formula & space group & case & method & result & measured \\
\hline
UO2(OH)2 & R-3m & - & r2SCAN+rVV10 & mass per unit volume 6.59 g/cm^3; E_coh 5.47 eV per atom & UO2(OH)2 (β, Pbca): density = 5.73 g/cm³ \\
KFeO2 (potassium ferrite) & Pna21, #33 & transition: Néel & r2SCAN+U fit to orders & mean-field Néel temperature T_N from energy mapping 1267 K; Weiss constant from a fit to ordered spin states -1331 K; spin-wave bandwidth (total-energy mapping method) 130 meV; magnon velocity from energy mapping 40.4 km s⁻¹ & - \\
B2 nickel monoaluminide & - & - & DFT-PBE & shear elastic modulus 72.4 GPa; elastic modulus 189 GPa & shear modulus = 71.5 GPa (polycrystal, 295 K), Young's modulus = 206 GPa (B2) \\
AlCu2ScLi2 & P3m1, #156 & spin-paired calculation & DFT-PBE & formation energy per atom -0.25 eV per atom & - \\
Ga2BaAs2 & I4/mmm, #139 & - & DFT-r2SCAN & average volume per atom 25.3 Å3/atom & Ga2BaAs2 (P21/c): volume = 25.62 Å³/atom (200 K, diffraction) \\
Bi2PdCs2 & Cmcm, #63 & - & DFT-HSE06 & theoretical minimum vertical gap between the valence and conduction bands 1.28 eV & - \\
LuAuSe2 & Pnma & - & DFT-HSE06 & theoretical minimum vertical gap between the valence and conduction bands 2.57 eV & - \\
IrKRb2O6 & Fm-3m, #225 & - & DFT-r2SCAN & formation energy per atom -1.11 eV per atom & - \\